Computed values

Q: What does DFT (r2SCAN) give for W2PdB2 (Immm) (at the lattice parameters of W2CoB2)?
A: The N(E) within ~0.2 eV of E_F is 0.287 states/eV per atom, the unscreened plasma energy averaged over polarisation directions is 4.344 eV and the orientationally averaged ρλ figure of merit is 14.20 10⁻¹⁶ Ω m².

Q: What does DFT (PBEsol) give for Ta2WCN2 (P3m1)?
A: The N(E) within ~0.2 eV of E_F is 0.113 states/eV per atom, the G_VRH is 257.4 GPa, the E_VRH is 627.7 GPa, the stiffness matrix element C11 is 675.4 GPa, the stiffness matrix element C12 is 233.4 GPa and the stiffness matrix element C13 is 167.2 GPa.

Q: What does DFT (PBE) give for LuC2 (I4/mmm) (at the lattice parameters of YC2)?
A: The N(E) within ~0.2 eV of E_F is 0.248 states/eV per atom and the mean magnitude of the group velocity on the Fermi surface is 9.633 10⁵ m/s.

Task: estimate the DFT (PBEsol) result for IrCu (Pmmn).
Answer: N(E) within ~0.2 eV of E_F 1.036 states/eV per atom, mean magnitude of the group velocity on the Fermi surface 2.834 10⁵ m/s, G_VRH 94.58 GPa, E_VRH 251.5 GPa, unscreened plasma energy averaged over polarisation directions 5.244 eV and orientationally averaged ρλ figure of merit 7.574 10⁻¹⁶ Ω m²

Q: What does DFT (r2SCAN) give for Rb (Im-3m)?
A: The N(E) within ~0.2 eV of E_F is 0.824 states/eV per atom and the mean magnitude of the group velocity on the Fermi surface is 8.167 10⁵ m/s.

Task: estimate the DFT (r2SCAN) result for ZrTa2C3 (I4/mmm).
Answer: N(E) within ~0.2 eV of E_F 0.285 states/eV per atom, unscreened plasma energy averaged over polarisation directions 6.838 eV, in-plane Drude plasma frequency 6.729 eV, Drude plasma energy ħω_p along the c axis 7.051 eV, orientationally averaged ρλ figure of merit 9.139 10⁻¹⁶ Ω m² and ρ_0λ within the basal plane 9.363 10⁻¹⁶ Ω m²

Q: What does DFT (LDA) give for L12 Pt3Pb?
A: The N(E) within ~0.2 eV of E_F is 0.288 states/eV per atom, the mean magnitude of the group velocity on the Fermi surface is 3.042 10⁵ m/s, the G_VRH is 54.22 GPa, the E_VRH is 150.4 GPa, the stiffness matrix element C11 is 275.3 GPa and the stiffness matrix element C12 is 195.5 GPa.

Task: estimate the AM05 result for B2 RuAl (Pm-3m).
Answer: N(E) within ~0.2 eV of E_F 0.775 states/eV per atom and mean magnitude of the group velocity on the Fermi surface 5.656 10⁵ m/s

Q: What does optB88-vdW give for rock-salt HfC (Fm-3m)?
A: The N(E) within ~0.2 eV of E_F is 0.131 states/eV per atom.

Task: estimate the PBE+D3 result for CrB-type CaSi.
Answer: N(E) within ~0.2 eV of E_F 0.426 states/eV per atom and mean magnitude of the group velocity on the Fermi surface 4.011 10⁵ m/s

Task: estimate the DFT (PBEsol) result for RuAg (R-3m).
Answer: N(E) within ~0.2 eV of E_F 1.291 states/eV per atom, mean magnitude of the group velocity on the Fermi surface 3.729 10⁵ m/s, unscreened plasma energy averaged over polarisation directions 7.115 eV, in-plane Drude plasma frequency 7.619 eV, Drude plasma energy ħω_p along the c axis 5.979 eV and orientationally averaged ρλ figure of merit 5.359 10⁻¹⁶ Ω m²

Task: estimate the AM05 result for rock-salt TiC (Fm-3m) (at 3 GPa).
Answer: N(E) within ~0.2 eV of E_F 0.150 states/eV per atom, mean magnitude of the group velocity on the Fermi surface 5.579 10⁵ m/s, unscreened plasma energy averaged over polarisation directions 3.568 eV and orientationally averaged ρλ figure of merit 23.94 10⁻¹⁶ Ω m²

Task: estimate the DFT (LDA) result for OsO2 (P42/mnm) (at a pressure of 10 GPa).
Answer: N(E) within ~0.2 eV of E_F 0.435 states/eV per atom

Task: estimate the DFT (LDA) result for SrPd (Cmcm) (at the lattice parameters of LaPd).
Answer: N(E) within ~0.2 eV of E_F 0.213 states/eV per atom and mean magnitude of the group velocity on the Fermi surface 3.167 10⁵ m/s

Q: What does DFT (PBEsol) give for LiAuGe (P63/mmc)?
A: The N(E) within ~0.2 eV of E_F is 0.280 states/eV per atom, the G_VRH is 23.48 GPa, the E_VRH is 64.07 GPa, the unscreened plasma energy averaged over polarisation directions is 6.543 eV, the in-plane Drude plasma frequency is 5.777 eV and the Drude plasma energy ħω_p along the c axis is 7.855 eV.

Task: estimate the DFT (PBEsol) result for CdMg2Bi2 (P-3m1).
Answer: N(E) within ~0.2 eV of E_F 0.290 states/eV per atom

Q: What does DFT (PBEsol) give for rock-salt LaP?
A: The N(E) within ~0.2 eV of E_F is 0.129 states/eV per atom, the G_VRH is 46.55 GPa, the E_VRH is 116.5 GPa, the stiffness matrix element C11 is 181.3 GPa, the stiffness matrix element C12 is 26.37 GPa and the stiffness matrix element C44 is 32.68 GPa.

Q: What does optB88-vdW give for Mo?
A: The N(E) within ~0.2 eV of E_F is 0.637 states/eV per atom, the mean magnitude of the group velocity on the Fermi surface is 8.017 10⁵ m/s, the unscreened plasma energy averaged over polarisation directions is 8.723 eV and the orientationally averaged ρλ figure of merit is 5.851 10⁻¹⁶ Ω m².
When it is measured, the plasma energy is 7.2 eV (295 K, Drude fit). When Mo (Im-3m) is measured, the product of resistivity and mean free path is 7.7 10⁻¹⁶ Ω m² (film, 295 K, by Fuchs' model, Fuchs-Sondheimer fit of resistivity against thickness).

Q: What does DFT (r2SCAN) give for YB6 (Pm-3m) ((001) in-plane biaxial strain of +4.5%)?
A: The N(E) within ~0.2 eV of E_F is 0.130 states/eV per atom, the strain energy is 55.98 meV/atom and the direction-averaged in-plane stress σ_ip (positive for tension) is 18.59 GPa.

Q: What does DFT (PBEsol) give for Pt2Si (I4/mmm) (+1% biaxial strain in the (001) plane, other dimensions held)?
A: The N(E) within ~0.2 eV of E_F is 0.265 states/eV per atom, the mean magnitude of the group velocity on the Fermi surface is 9.972 10⁵ m/s, the unscreened plasma energy averaged over polarisation directions is 7.157 eV, the in-plane Drude plasma frequency is 6.005 eV, the Drude plasma energy ħω_p along the c axis is 9.031 eV and the orientationally averaged ρλ figure of merit is 10.74 10⁻¹⁶ Ω m².

Q: What does DFT (PBEsol) give for diamond cubic Sn (at a pressure of 0.5 GPa)?
A: The N(E) within ~0.2 eV of E_F is 0.066 states/eV per atom.

Q: What does DFT (PBE) give for Cu (at a pressure of 1.5 GPa)?
A: The N(E) within ~0.2 eV of E_F is 0.306 states/eV per atom and the mean magnitude of the group velocity on the Fermi surface is 10.77 10⁵ m/s.

Q: What does DFT (PBEsol) give for ZrTaGe2 (R-3m)?
A: The N(E) within ~0.2 eV of E_F is 0.535 states/eV per atom, the mean magnitude of the group velocity on the Fermi surface is 4.515 10⁵ m/s, the G_VRH is 60.36 GPa, the E_VRH is 158.4 GPa, the stiffness matrix element C11 is 222.1 GPa and the stiffness matrix element C12 is 78.91 GPa.

Task: estimate the DFT (LDA) result for Heusler ZrCu2Al (Fm-3m).
Answer: N(E) within ~0.2 eV of E_F 0.303 states/eV per atom and mean magnitude of the group velocity on the Fermi surface 7.293 10⁵ m/s

Task: estimate the AM05 result for MoRuNiAl (P4mm).
Answer: N(E) within ~0.2 eV of E_F 0.732 states/eV per atom and mean magnitude of the group velocity on the Fermi surface 3.700 10⁵ m/s

Task: estimate the DFT (r2SCAN) result for TaB2 (P6/mmm) (at the lattice parameters of HfB2).
Answer: N(E) within ~0.2 eV of E_F 0.359 states/eV per atom and mean magnitude of the group velocity on the Fermi surface 8.341 10⁵ m/s

Task: estimate the DFT (PBEsol) result for β-LiAl.
Answer: N(E) within ~0.2 eV of E_F 0.185 states/eV per atom, mean magnitude of the group velocity on the Fermi surface 5.398 10⁵ m/s, G_VRH 35.02 GPa, E_VRH 85.04 GPa, stiffness matrix element C11 72.03 GPa and stiffness matrix element C12 38.40 GPa

Task: estimate the DFT (r2SCAN) result for silver subfluoride (Ag2F) (P-3m1).
Answer: N(E) within ~0.2 eV of E_F 0.112 states/eV per atom, unscreened plasma energy averaged over polarisation directions 4.773 eV, in-plane Drude plasma frequency 5.620 eV, Drude plasma energy ħω_p along the c axis 2.274 eV, orientationally averaged ρλ figure of merit 23.55 10⁻¹⁶ Ω m² and ρ_0λ within the basal plane 17.02 10⁻¹⁶ Ω m²

Q: What does DFT (PBE) give for AlB2-type HfB2 (at a pressure of 10 GPa)?
A: The N(E) within ~0.2 eV of E_F is 0.097 states/eV per atom, the unscreened plasma energy averaged over polarisation directions is 4.827 eV, the in-plane Drude plasma frequency is 4.909 eV, the Drude plasma energy ħω_p along the c axis is 4.661 eV, the orientationally averaged ρλ figure of merit is 21.09 10⁻¹⁶ Ω m² and the ρ_0λ within the basal plane is 20.47 10⁻¹⁶ Ω m².

Task: estimate the DFT (PBEsol) result for Al2Ti (Immm) (at the lattice parameters of Al2Cu).
Answer: N(E) within ~0.2 eV of E_F 1.157 states/eV per atom and mean magnitude of the group velocity on the Fermi surface 2.770 10⁵ m/s

Task: estimate the DFT (PBEsol) result for AgGaSn (R3m).
Answer: N(E) within ~0.2 eV of E_F 0.390 states/eV per atom, mean magnitude of the group velocity on the Fermi surface 10.17 10⁵ m/s, stiffness matrix element C11 65.29 GPa, stiffness matrix element C12 60.81 GPa, stiffness matrix element C13 60.82 GPa and stiffness matrix element C33 116.9 GPa

Task: estimate the DFT (PBEsol) result for BiScInN3 (I4mm) (at the lattice parameters of YScInN3).
Answer: N(E) within ~0.2 eV of E_F 0.093 states/eV per atom